DFT results

Q: What does GGA-PBE give for the (110) surface plane of GeSe2 [I-42d] (12.9 Å slab)?
A: The mean NN distance is 2.346 angstrom, the film thickness (nucleus to nucleus) is 12.94 angstrom and the shortest interatomic contact is 2.179 angstrom.

Task: estimate the PET-OMat-S (machine-learned potential) result for a neutral nitrogen vacancy (site 2 of 2) in Sc2AlN3 [Immm] (30-atom host supercell, chemical potentials taken from the elemental phases).
Answer: formation enthalpy 3.73 eV

In the lab, ScAlO3 (Pnma) shows a transverse speed of sound of 4.86 km/s (polycrystal, bulk density 4.15 g/cm3). In the lab, ScAlO3 (perovskite, Pnma) shows a longitudinal speed of sound of 10.08 km/s (isotropic aggregate value).
Task: estimate the GGA-PBEsol result for ScAlO3 [R3c].
Answer: C13 100.7 GPa, C33 254.4 GPa, C44 103.6 GPa, Poisson's ratio from the Hill-averaged bulk and shear moduli 0.271, polycrystalline P-wave velocity 8.967 km/s and shear sound speed (polycrystalline) 5.025 km/s

Task: estimate the LDA result for the (11-20) surface plane of CoNiSi4 [R-3m] (7.5 Å slab) (remark: doubtful).
Answer: electronic density of states near the Fermi level (within about 0.2 eV) 0.407 states/eV per atom

Q: What does LDA give for a neutral oxygen vacancy (site 3 of 8) in Na4SiGeO6 [Cm] (24-atom host supercell)?
A: The maximum host-atom displacement is 0.354 angstrom.

Q: What does GGA-PBE give for the (110) surface plane of Fe3Si [Fm-3m] (4.0 Å slab)?
A: The electronic density of states near the Fermi level (within about 0.2 eV) is 1.066 states/eV per atom and the largest atomic spin magnetic moment is 2.732 Bohr magnetons.

Q: What does HSE06@PBE give for the (100) surface plane of HgZn2S2Se [Imm2] (3.9 Å slab)?
A: The calculated E_g (direct) is 3.035 eV.

Q: What does GGA-PBE give for tin on the indium site in InGaO3 [R32] (1 out of 8)?
A: The lattice constant a is 5.359 angstrom, the c lattice constant is 14.18 angstrom, the ⟨d⟩ from the doped site to its 6 NNs is 2.133 angstrom and the change in average atomic volume is 0.938 %.

Q: What does GGA-PBEsol give for germanium on the boron site (site 2 of 4) in InAlB4N6 [Cm] (1 out of 12)?
A: The largest atomic spin magnetic moment is 0.054 Bohr magnetons.

Task: estimate the SevenNet-l3i5+D3(BJ) (machine-learned potential) result for KNaTaNbO6 [F-43m].
Answer: cell volume per atom 12.8 Å³/atom

Task: estimate the HSE result for a (11-20) slab of In2SbBi (≈7-Å-thick layer, film plane {110} in the underlying cubic frame, outermost Bi exchanged for P).
Answer: calculated E_g (direct) 0.873 eV

In experiments on SnSe (orthorhombic (GeS-type, Pnma)), the electron affinity is 4.03 eV ((100) face, photoemission plus optical absorption).
Q: What does r²SCAN+rVV10 give for a 2D sheet of orthorhombic SnSe [Pnma] (1 ML)?
A: The electron affinity is 3.26 eV.